BaMoW2Se3 (space group No. 11) | OFR2 (remark: doubtful: it includes the strain energy of another functional's geometry) | formation energy: -0.8 eV atom⁻¹
Ta2O5 (space group No. 59), uniaxial [100] strain of +0.5% | r2SCAN | calculated smallest valence-to-conduction band gap at the same k-point: 3.233 eV [experiment: unstrained Ta2O5 (Amm2): band gap = 4.0 eV (powder, diffuse reflectance)]
Mn2S3 (space group No. 167), (0001) plane strained biaxially by -1.5% | optB86b-vdW | density of states N(E) averaged over approximately EF ± 0.2 eV: 0.537 states/eV per atom | highest spin magnetic moment among all atomic sites: 2.049 μ_B
ZrNbCN (space group No. 51), (001) plane strained biaxially by -0.5% | PBEsol | density of states N(E) averaged over approximately EF ± 0.2 eV: 0.231 states/eV per atom | energy difference ΔE with respect to the unstrained lattice: 1.229 meV per atom | average in-plane stress (tensile positive): -3.252 GPa
A15 Nb3Au, +1.5% strain along [001], no Poisson relaxation | PBEsol | calculated band-gap energy: 0.0 eV [experiment: unstrained Nb3Au (Pm-3n): band gap = 0 eV (a metal, no gap)]
Mn3Pt4Ni (space group No. 65), uniaxial [100] strain of +3.6% | PBEsol | density of states N(E) averaged over approximately EF ± 0.4 eV: 0.886 states/eV per atom | highest spin magnetic moment among all atomic sites: 3.507 μ_B | uniaxial stress (+ tensile, − compressive): 7.174 GPa
MnNiGe (space group No. 194), spin-parallel state | LDA (VWN) | magnetization M: 0.8 μB/atom
TaAl2 (space group No. 181) | PBEsol | volume per atom: 16 Å^3/atom
FeCo2Ge4 (space group C2/m), +2.4% biaxial strain in the (001) plane | MACE-MPA-0 (machine-learned potential) | volume per atom: 15 Å^3/atom
NaO2I (space group C2/c) | PBEsol | lattice parameter a: 6.657 angstrom | cell parameter along the b axis: 6.578 angstrom | c-axis lattice parameter: 6.752 angstrom | mass per unit volume: 4.672 g cm⁻³ | nearest-neighbor distance averaged over all atoms: 2.026 angstrom | angle β between the conventional lattice vectors a and c: 119.0 deg
Sc3Cu2Hg (space group No. 123) | WC | formation energy: -0.5 eV atom⁻¹
Sr4Ga6O12S (space group I-43m), +1.5% biaxial strain in the (001) plane | r2SCAN | electron effective mass: 0.41 m_0
Mg4IrPtAl2 (space group P-6m2), at 6 GPa | WC | volume per atom: 17 Å^3/atom
AsFBr2 (space group No. 8) | rev-vdW-DF2 | hole effective mass mh* harmonically averaged over directions: 0.868 m_0 | modulus of rigidity (Hill average): 5.63 GPa | Hill-averaged Young's modulus: 14.10 GPa | Voigt-Reuss-Hill Poisson ratio ν_VRH: 0.251
PtNi8 (space group I4/mmm) | r2SCAN | density of states N(E) averaged over approximately EF ± 0.2 eV: 1.275 states/eV per atom | spin polarization near EF: -77.65 % | highest spin magnetic moment among all atomic sites: 0.801 μ_B
Ni3Sb2 (space group No. 72), (001) plane strained biaxially by -1% | HISS | density of states N(E) averaged over approximately EF ± 0.2 eV: 0.306 states/eV per atom | energy difference ΔE with respect to the unstrained lattice: 1.807 meV per atom | average in-plane stress (tensile positive): -2.120 GPa
NiPtTe10 (space group C2/m), +2% biaxial strain in the (001) plane, other dimensions held | r2SCAN | density of states N(E) averaged over approximately EF ± 0.4 eV: 0.401 states/eV per atom | energy difference ΔE with respect to the unstrained lattice: 7.461 meV per atom | average in-plane stress (tensile positive): 1.891 GPa
Zn2Pb2As3P (space group No. 5) | PET-OMat-S (machine-learned potential) | compression modulus: 49 GPa
Hf4InC2Sb (space group P-6m2) | MACE-MPA-0 (machine-learned potential) | volume per atom: 18 Å^3/atom
Zr3Ni4Ge4 (space group No. 71), (001) plane strained biaxially by -1.2% | SevenNet-l3i5 (machine-learned potential) | volume per atom: 15 Å^3/atom
Zr4Ag (space group C2/m) | OFR2 (remark: doubtful: it includes the strain energy of another functional's geometry) | formation energy: 0.0 eV atom⁻¹
Cu5Co7 (space group No. 156) | MACE-MPA-0 (machine-learned potential) | lowest optical phonon frequency at Γ (imaginary shown as negative): 30.35 cm⁻¹
Ru2Pt2Ni5 (space group No. 12) | r2SCAN-L (remark: doubtful: it includes the strain energy of another functional's geometry) | formation energy: 0.1 eV atom⁻¹
Ca3WO6 (space group Fm-3m), at 3 GPa | PBEsol | calculated smallest valence-to-conduction band gap at the same k-point: 2.896 eV